DFT results

With r²SCAN, we obtain for IrCo3GeSi3 (R3) a length of lattice vector a of 6.379 Å, a lattice parameter c of 7.921 Å, a ρ of 9.386 g/cm^3 and an average nearest-neighbor distance of 2.340 Å.

Calculations on Pt2Pd2Mg (Immm) with r²SCAN yield a length of lattice vector a of 2.797 Å, a b of 3.932 Å, a lattice parameter c of 13.83 Å, a ρ of 13.70 g/cm^3, an average nearest-neighbor distance of 2.743 Å and a mean separation ⟨d⟩ between magnesium and its 12 closest neighbors of 2.776 Å.

With r²SCAN, we obtain for Sn3Si4 (R-3m) a length of lattice vector a of 4.197 Å, a lattice parameter c of 72.03 Å, a ρ of 4.248 g/cm^3 and an average nearest-neighbor distance of 2.505 Å.

Calculations on Al3BN2P2 (P-4m2) ((001) plane strained biaxially by +0.8%) with HSE06 yield a length of lattice vector a of 3.344 Å, a lattice parameter c of 9.236 Å, a ρ of 2.921 g/cm^3, an average nearest-neighbor distance of 1.960 Å, a shortest center-to-vertex distance in the Al coordination polyhedron of 1.930 Å and a distance from aluminum to the furthest atom in its first coordination sphere of 1.948 Å.

Calculations on SnGe (P63mc) (-1% uniaxial strain along [0001]) with r²SCAN yield a length of lattice vector a of 4.324 Å, a lattice parameter c of 7.047 Å, a ρ of 5.568 g/cm^3, an average nearest-neighbor distance of 2.646 Å, a shortest center-to-vertex distance in the Ge coordination polyhedron of 2.646 Å and a distance from germanium to the furthest atom in its first coordination sphere of 2.648 Å.

With r²SCAN, we obtain for BaVO2H (P4/mmm) a length of lattice vector a of 4.005 Å, a lattice parameter c of 3.895 Å, a ρ of 5.882 g/cm^3 and an average nearest-neighbor distance of 2.139 Å.

Calculations on Pt3TeSe5 (R3) with r²SCAN+D3(BJ) yield a length of lattice vector a of 6.556 Å, a lattice parameter c of 15.63 Å, a ρ of 9.485 g/cm^3 and an average nearest-neighbor distance of 2.533 Å.

With r²SCAN, we obtain for Sn3HfO8 (Pmmm) a length of lattice vector a of 3.201 Å, a b of 6.756 Å, a lattice parameter c of 6.784 Å, a ρ of 7.500 g/cm^3 and an average nearest-neighbor distance of 2.066 Å.

With r²SCAN, we obtain for InZrHf (P4/nmm) ((110) plane strained biaxially by -3.6%) a length of lattice vector a of 4.184 Å, a lattice parameter c of 7.545 Å, a ρ of 9.685 g/cm^3, an average nearest-neighbor distance of 2.881 Å, a shortest center-to-vertex distance in the Hf coordination polyhedron of 2.870 Å and a distance from hafnium to the furthest atom in its first coordination sphere of 3.273 Å.

With HSE06+D3, we obtain for Ar (Pm-3n) (remark: doubtful: two programs disagree under rVV10) a length of lattice vector a of 7.127 Å, an average nearest-neighbor distance of 3.669 Å, a shortest center-to-vertex distance in the Ar coordination polyhedron of 3.564 Å and a distance from argon to the furthest atom in its first coordination sphere of 4.365 Å.

With r²SCAN, we obtain for BeSr2As2 (Cmc21) a length of lattice vector a of 4.112 Å, a b of 17.40 Å, a lattice parameter c of 7.456 Å, a ρ of 4.159 g/cm^3, an average nearest-neighbor distance of 2.603 Å and a mean separation ⟨d⟩ between strontium and its 8 closest neighbors of 3.219 Å.

Calculations on HgCu2GeS2Te2 (Fmm2) ((010) plane strained biaxially by -0.8%) with r²SCAN yield a length of lattice vector a of 8.219 Å, a b of 8.376 Å, a lattice parameter c of 11.11 Å, a ρ of 6.248 g/cm^3, an average nearest-neighbor distance of 2.414 Å and a shortest center-to-vertex distance in the Cu coordination polyhedron of 2.323 Å.

Calculations on orthorhombic perovskite InBiO3 (Pna21) ((001) plane strained biaxially by +1.2%) with r²SCAN yield a length of lattice vector a of 6.036 Å, a b of 5.692 Å, a lattice parameter c of 8.304 Å, a ρ of 8.656 g/cm^3, an average nearest-neighbor distance of 2.164 Å and a shortest center-to-vertex distance in the In coordination polyhedron of 2.135 Å. When InBiO3 (Pna21) is measured, a = 5.955, b = 5.602, c = 8.386 Å (diffraction, on the paper's own axes).

Calculations on NbVW2 (P4/mmm) with r²SCAN yield a length of lattice vector a of 3.150 Å, a lattice parameter c of 6.302 Å, a ρ of 13.58 g/cm^3 and an average nearest-neighbor distance of 2.709 Å.

Calculations on VMg2O4 (C2/m) with HSE06 yield a length of lattice vector a of 10.84 Å, a b of 3.151 Å, a lattice parameter c of 4.926 Å, a ρ of 3.439 g/cm^3, an average nearest-neighbor distance of 1.903 Å and an interaxial angle β in the conventional cell of 110.2 deg. As measured, VMg2O4 (spinel, Fd-3m) has a density of 3.66 g/cm³ (X-ray density).

Calculations on TaScO4 (P21/c) with HSE06 yield a length of lattice vector a of 5.701 Å, a b of 4.771 Å, a lattice parameter c of 5.670 Å, a ρ of 6.778 g/cm^3, an average nearest-neighbor distance of 1.986 Å and an interaxial angle β in the conventional cell of 112.9 deg.

With GGA-PBEsol, we obtain for DyTi2Co2 (I4/mmm) (+0.75% uniaxial strain along [100]) a length of lattice vector a of 4.099 Å, a lattice parameter c of 9.706 Å, a ρ of 7.658 g/cm^3, an average nearest-neighbor distance of 2.490 Å, a shortest center-to-vertex distance in the Co coordination polyhedron of 2.248 Å and a distance from cobalt to the furthest atom in its first coordination sphere of 2.428 Å.

With HSE06, we obtain for GaInAlBAs4 (Pm) (at 3 GPa) a length of lattice vector a of 5.605 Å, a b of 3.836 Å, a lattice parameter c of 7.738 Å, a ρ of 5.209 g/cm^3, an average nearest-neighbor distance of 2.276 Å and a shortest center-to-vertex distance in the Ga coordination polyhedron of 2.406 Å.

Calculations on MnCa2O3 (P-3m1) with r²SCAN yield a length of lattice vector a of 3.316 Å, a lattice parameter c of 8.009 Å, a ρ of 3.987 g/cm^3 and an average nearest-neighbor distance of 2.318 Å.

Calculations on ordered Ge2.5Si0.5N4 (F-43m) with r²SCAN yield a length of lattice vector a of 8.136 Å, a ρ of 6.207 g/cm^3, an average nearest-neighbor distance of 1.880 Å, a shortest center-to-vertex distance in the N coordination polyhedron of 1.812 Å and a distance from nitrogen to the furthest atom in its first coordination sphere of 2.006 Å.

Calculations on HgRuZr2 (P4/mmm) with GGA-PBEsol yield a length of lattice vector a of 3.199 Å, a lattice parameter c of 7.396 Å, a ρ of 10.62 g/cm^3 and an average nearest-neighbor distance of 2.857 Å.

Calculations on SrCaCdAsSb (Cmc21) with HSE06 yield a length of lattice vector a of 4.521 Å, a b of 17.20 Å, a lattice parameter c of 7.630 Å, a ρ of 4.889 g/cm^3, an average nearest-neighbor distance of 2.886 Å and a shortest center-to-vertex distance in the Sb coordination polyhedron of 2.942 Å.

With r²SCAN+D3(BJ), we obtain for ordered PtS0.5Se1.5 (Cm) (at 6 GPa) a length of lattice vector a of 11.29 Å, a b of 3.674 Å, a lattice parameter c of 6.357 Å, a ρ of 10.04 g/cm^3, an average nearest-neighbor distance of 2.440 Å and a shortest center-to-vertex distance in the Pt coordination polyhedron of 2.392 Å.

With r²SCAN+D3(BJ), we obtain for MoW2S6 (Cm) ((001) plane strained biaxially by +2.4%) a length of lattice vector a of 12.79 Å, a b of 3.247 Å, a lattice parameter c of 9.604 Å, a ρ of 6.484 g/cm^3, an average nearest-neighbor distance of 2.396 Å and a shortest center-to-vertex distance in the S coordination polyhedron of 2.388 Å.

With r²SCAN, we obtain for TiSiC2 (Pmn21) a length of lattice vector a of 3.175 Å, a b of 6.584 Å, a lattice parameter c of 4.471 Å, a ρ of 3.552 g/cm^3 and an average nearest-neighbor distance of 1.927 Å.

With r²SCAN+rVV10, we obtain for SiC (P-6m2) (at 1 GPa) a length of lattice vector a of 3.075 Å, a lattice parameter c of 6.632 Å, a ρ of 2.452 g/cm^3, an average nearest-neighbor distance of 1.775 Å, a shortest center-to-vertex distance in the Si coordination polyhedron of 1.775 Å and a distance from silicon to the furthest atom in its first coordination sphere of 1.775 Å. Measurements on SiC (4H, P63mc) at ambient pressure find a density of 3.16 g/cm³.

Calculations on W3Nb2Ta (Amm2) with r²SCAN yield a length of lattice vector a of 4.543 Å, a b of 4.561 Å, a lattice parameter c of 9.727 Å, a ρ of 15.13 g/cm^3 and an average nearest-neighbor distance of 2.765 Å.

With HSE06, we obtain for ordered Cd0.5Hg0.25Zn0.25Te (Cm) a length of lattice vector a of 15.14 Å, a b of 4.562 Å, a lattice parameter c of 7.918 Å, a ρ of 6.173 g/cm^3, an average nearest-neighbor distance of 2.753 Å and an interaxial angle β in the conventional cell of 99.90 deg.

With HSE06, we obtain for Ag4SSe (P4mm) a length of lattice vector a of 5.966 Å, a lattice parameter c of 4.343 Å, a ρ of 5.827 g/cm^3 and an average nearest-neighbor distance of 2.450 Å. Experimentally, Ag4SSe (aguilarite, P21/c) has a density of 7.59 g/cm³.

Calculations on KLi2F3 (Immm) with HSE06 yield a length of lattice vector a of 3.473 Å, a b of 4.053 Å, a lattice parameter c of 9.919 Å, a ρ of 2.616 g/cm^3, an average nearest-neighbor distance of 2.038 Å and a shortest center-to-vertex distance in the K coordination polyhedron of 2.669 Å.

Calculations on ordered Cd0.2Hg0.8S0.2Se0.2Te0.6 (Cm) with r²SCAN yield a length of lattice vector a of 23.36 Å, a b of 4.495 Å, a lattice parameter c of 6.334 Å, a ρ of 7.306 g/cm^3, an average nearest-neighbor distance of 2.701 Å and an interaxial angle β in the conventional cell of 105.7 deg.

Calculations on WSTe (P-3m1) ((0001) plane strained biaxially by +0.8%) with r²SCAN+D3(BJ) yield a length of lattice vector a of 3.371 Å, a lattice parameter c of 13.27 Å, a ρ of 8.735 g/cm^3, an average nearest-neighbor distance of 2.527 Å, a shortest center-to-vertex distance in the Te coordination polyhedron of 2.709 Å and a distance from tellurium to the furthest atom in its first coordination sphere of 2.709 Å.